First-principles data

hybrid DFT (HSE06) gives ordered RuSe<sub>1.5</sub>S<sub>0.5</sub> (space group No. 4) a computed direct gap E<sub>g</sub>^dir of 1.73 eV, a computed SOC-corrected band gap of 1.49 eV, a density of 7.80 g/cc and a signed distance to the hull of all other phases (positive above) of 24 meV/atom. DFT (r2SCAN) predicts that the AsLaORh(102) surface (space group No. 129) (remark: on (102), nearest to Rh) has a r²SCAN barrier height E<sub>b</sub> for dissociative chemisorption of gaseous H<sub>2</sub> of 0.14 eV, a kinetic barrier to dissociation of surface-bound H<sub>2</sub> with the r2SCAN meta-GGA of 0.17 eV, a DFT-r2SCAN transition-state energy for bond cleavage in H<sub>2</sub> of 0.06 eV and a r²SCAN co-adsorption energy of adjacent H<sub>2</sub> fragments of 0.03 eV. r2SCANh gives B<sub>2</sub>NiO<sub>6</sub>Ti (space group No. 148) a computed band gap of 3.65 eV. r2SCAN+rVV10 predicts that CdBeSiS4 (space group I-4) has a computed band gap of 3.22 eV. r2SCANh predicts that In<sub>5</sub>LiS<sub>4</sub>Se<sub>4</sub> (space group No. 216) has a net magnetization of 0.00 Bohr magnetons per atom. DFT (r2SCAN) gives BaF<sub>4</sub>MoO<sub>2</sub> (space group No. 1) a G of 25 GPa and a Young's modulus of 62 GPa. DFT (r2SCAN) gives Mo<sub>5</sub>TaTe<sub>8</sub> (space group No. 144) a volume per atom of 26.6 Å3/atom. DFT (r2SCAN) predicts that H in an interstitial position in HfMgN<sub>2</sub> (space group No. 156) (remark: may include the filling of a band) has an E<sub>b</sub> of one added H atom of -1.94 eV. DFT-PBEsol gives Zr2TaSi2 (space group P4/mbm) a formation enthalpy of -0.91 eV per atom. r2SCAN+rVV10 predicts that the AgBiP<sub>2</sub>S<sub>6</sub>(110) surface (space group No. 4) has a surface energy σ of 0.30 J/m². DFT-PBEsol predicts that the (11-2) face of tungsten disilicide (WSi<sub>2</sub>) (space group No. 12) has an electron work function of 4.53 eV. Experimentally, WSi2 (I4/mmm) has a work function of 4.62 eV. band alignment (HSE06, as a correction to r2SCAN+rVV10) predicts that the ordered Ga<sub>0.5</sub>Al<sub>0.5</sub>GeTe<sub>0.25</sub>Se<sub>0.75</sub>(001) surface (space group No. 10) has a limiting carrier injection barrier from rutile TiO<sub>2</sub> (HSE06) of -3.41 eV, a HSE06 hole injection barrier from rutile TiO<sub>2</sub> of -3.41 eV and a HSE06 conduction band offset at the most stable surface relative to rutile TiO<sub>2</sub> of 1.32 eV. DFT (r2SCAN) predicts that the MgPt<sub>2</sub>Sc(211) surface (space group No. 225) has an electron work function of 3.71 eV. DFT (r2SCAN) predicts that Al<sub>2</sub>Ni<sub>3</sub>Si<sub>3</sub> (space group No. 59) has a volume per atom of 12.9 Å3/atom. r2SCAN+D4 predicts that the (10-1) surface of ThGeSe3 (space group P21/m) has a surface energy σ of 0.25 J/m². DFT (r2SCAN) gives F<sub>4</sub>Rb<sub>2</sub>Sn (space group No. 62) a G of 13 GPa and a Young's modulus of 32 GPa. r2SCAN+rVV10 predicts that C<sub>3</sub>CaMg (space group No. 11) has a density of 2.62 g/cc, a signed distance to the hull of all other phases (positive above) of 96 meV/atom and an E<sub>coh</sub> per atom of 5.48 eV per atom. PBEsol ΔSCF, scaled to measurement gives AlLiMg<sub>2</sub>N<sub>4</sub>Sr<sub>2</sub> (space group No. 11) an estimated lowest 4f→5d absorption energy of Ce³⁺ of 1.95 eV. r2SCAN, against HSE06's band edges predicts that Co on Zn's site in spinel ZnGa2O4 (space group Fd-3m) has a donor ionisation energy (E<sub>C</sub> − E<sub>D</sub>) of 2.43 eV and a Co defect level depth (deepest level) of 1.97 eV. DFT (r2SCAN) predicts that GeSc<sub>2</sub>SeSi<sub>2</sub>Zr<sub>2</sub> (space group No. 63) has a weighted surface energy of the Wulff shape of 0.63 J/m², a Wulff area fraction of the main facet family of 63 %, a flatness of the equilibrium crystal shape of 3.5, an elongation of the equilibrium crystal shape of 1.03, a degree of sphericity of the equilibrium crystal habit of 0.69 and a nanoparticle formation energy (size 5 nm) of -1.031 eV per atom. r2SCAN+rVV10 gives (H3O)8HgSn3Cl24·32H2O (space group P-1) a volume per atom of 11.0 Å3/atom. hybrid DFT (HSE06) predicts that N<sub>3</sub>ScW (space group No. 15) has a computed direct gap E<sub>g</sub>^dir of 2.98 eV and a computed SOC-corrected band gap of 2.88 eV. DFT (r2SCAN) gives IrOY<sub>3</sub> (space group No. 63) a volume per atom of 20.3 Å3/atom. hybrid DFT (HSE06) predicts that As<sub>4</sub>CsGa (space group No. 62) has a computed band gap of 0.84 eV.